First-principles data

Calculations on La3SiN in Pnma with r²SCAN+rVV10 yield a width of the hyperbolic range of photon energy of 0.00 eV, a chroma C* of 5, a lightness L* of 74, a redness a* of -2, a yellowness b* of 5 and a least plasma energy over polarisations of 2.20 eV.

Calculations on Ge(SeO3)2 in P21/c, #14 with r2SCAN yield a formation energy of -1.12 eV/atom.

Calculations on In4Sb2S9 in P-3c1, #165 with HSE06 yield a calculated least direct gap of 1.53 eV and a calculated band gap with spin-orbit coupling of 1.44 eV.

With r²SCAN with the coupling to phonons, we obtain for CaRuB in P4/nmm, #129 a Sommerfeld coefficient γ in r2SCAN, with any correction for spin-orbit coupling of 5.70 mJ/(mol K²).

With r²SCAN+rVV10, we obtain for the (11-20) surface of ZnAlSbTe in R3m a surface energy of 0.60 J/m2.

With derived from AMSET without the carriers' screening of phonons (r²SCAN's bands fitted to HSE06's, with spin-orbit coupling), and from the phonons' Boltzmann equation (r²SCAN), we obtain for chalcopyrite ZnSiAs2 a peak figure of merit with holes at 900 K for the lattice scaled from 300 K of 0.52.

Calculations on Mg3ZnS4 in P-43m, #215 with Boltzmann equation in r²SCAN yield a share of the lattice thermal conductivity that is tunnelling between modes at 300 K by the Boltzmann equation in r2SCAN of 1.53 %, a ratio of the best direction's lattice thermal conductivity to the worst's at 300 K by the Boltzmann equation in r2SCAN of 1.00, a lattice thermal conductivity in its worst direction at 300 K by the Boltzmann equation in r2SCAN of 17.72 W/(m K), a mean width of the phonons, as a share of their frequency, at 300 K by the Boltzmann equation in r2SCAN of 0.78 % and a mean lattice thermal conductivity in r2SCAN at 300 K of 17.72 W/(m K).

With Boltzmann equation in the hybrid HSE06, with Al's mass set to 69.7, we obtain for Al2GeTe in I-42d, #122 (temperature: 300, mass of: Al, mass: 69.7) a share of the lattice thermal conductivity that is tunnelling between modes at 300 K by the Boltzmann equation in HSE06, with one element's mass changed of 1.06 %, a share of the heat-carrying phonons' scattering that is by four-phonon collisions at 300 K by the Boltzmann equation in HSE06, with one element's mass changed of 9.7 %, a free path beyond which half of the heat is carried at 300 K by the Boltzmann equation in HSE06, with one element's mass changed of 123.4 nm, a lattice thermal conductivity along a at 300 K by the Boltzmann equation in HSE06, with one element's mass changed of 13.63 W/(m K), a lattice thermal conductivity along b at 300 K by the Boltzmann equation in HSE06, with one element's mass changed of 13.63 W/(m K) and a lattice thermal conductivity along c at 300 K by the Boltzmann equation in HSE06, with one element's mass changed of 13.27 W/(m K).

With r²SCAN+D4, we obtain for Si2Te3 in P-31m, #162 a bulk modulus of 29 GPa.

With r2SCAN, we obtain for Ba4ZrO6 in R-3c, #167 a volume of 18.4 Å³/atom.

Calculations on HgSe in F-43m with a learned potential, harmonic, on a structure that the potential relaxed and DFT didn't yield a lowest optical phonon at Γ (negative if imaginary) by a learned potential of 133 cm⁻¹, a highest phonon at Γ without the LO shift by a learned potential of 133 cm⁻¹, a lowest phonon among the waves that double the cell (negative if imaginary) by a learned potential of 4 cm⁻¹, a most imaginary phonon (negative, or 0 if there is none) by a learned potential of 0 cm⁻¹, a top of the phonon spectrum by a learned potential of 192 cm⁻¹ and a mean phonon frequency by a learned potential of 108 cm⁻¹. Measurements on it find a highest zone-centre phonon of 132 cm⁻¹ (far-infrared reflectivity).

Calculations on weberite-type Ba2U2O7 with HSE06 yield a calculated least direct gap of 3.63 eV.

With HSE06, we obtain for KAsO3 in P-1, #2 a calculated band gap of 5.37 eV.

Calculations on the (0001) face of Sb2SeBr in R-3m, #166 with r²SCAN+rVV10 yield an ionization potential of 4.70 eV.

Calculations on delafossite AgCoO2 in R-3m, #166 (no spin) with r2SCAN yield a bulk modulus of 188 GPa.

With HSE06, we obtain for NdTaO4 in P21/c, #14 (remark: 4f moments left out) a magnetic moment of 0.00 μB/atom.

With r2SCAN, we obtain for Mg3NiO4 in Pm-3m a magnetic moment of 0.00 μB/atom.

Calculations on Pd2Se in Pnma, #62 with r2SCAN yield a bulk modulus of 110 GPa.

Calculations on CaLaFeTaO6 in Pc, #7 with r2SCAN yield a volume of 12.5 Å³/atom.

With r²SCAN+rVV10, we obtain for KScS2 in R-3m, #166 a hole mass in the heaviest direction of 4.28 mₑ, a holes' distance to the next band at their edge of 0.00 eV, a holes' least distance to the next band, among the states near their edge of 0.00 eV and a distance from the holes' edge to the other spin's of 0.00 eV.

With r²SCAN+U with independent particles and r²SCAN+U's gap, where absorption reaches 1 per μm, we obtain for Ca3LaCr2Ti2O12 in P1, #1 (remark: by direct transitions alone, 0.05 eV above the indirect gap) a photon energy at which absorption reaches 1 per μm of 0.28 eV.

Calculations on Zr4GaC2 in Cmcm, #63 with r2SCAN yield a formation energy of -0.82 eV/atom.

With r²SCAN+rVV10, we obtain for TaTe5 in Cmcm, #63 a calculated band gap of 0.00 eV.

Calculations on HfPd5 in Cmmm, #65 with r2SCAN yield a volume of 15.5 Å³/atom.

With r2SCAN, we obtain for K3GaF6 in Fm-3m, #225 a calculated Kane energy of the transition across the least direct gap of 0.00 eV.

Calculations on Sr4MnTi3O12 in Im-3m, #229 with r²SCAN+U with the gap of HSE06, with independent particles yield a film's extinction coefficient k at 248 nm of 0.97 and a film's refractive index n at 248 nm of 2.75.

With r2SCAN, we obtain for Ba3Ag3Cd8 in Immm a formation energy of -0.28 eV/atom.

Calculations on SrP6N12H4 in Cmce, #64 with r²SCAN+rVV10 yield a magnetic moment of 0.00 μB/atom.

With r²SCAN+rVV10, we obtain for the (102) face of Mg2HgCdS4 in I-42m, #121 a surface energy of 0.62 J/m2.

Calculations on antiperovskite Li3OCl with r2SCAN yield a formation energy of -1.99 eV/atom.

With linear response in r²SCAN, we obtain for Na2Sr3Pd in Cmmm, #65 an electron-phonon coupling λ of 0.16.

Calculations on the (30-31) face of Sc3Pd2In3 in P-62m, #189 with r2SCAN yield a surface energy of 1.34 J/m2.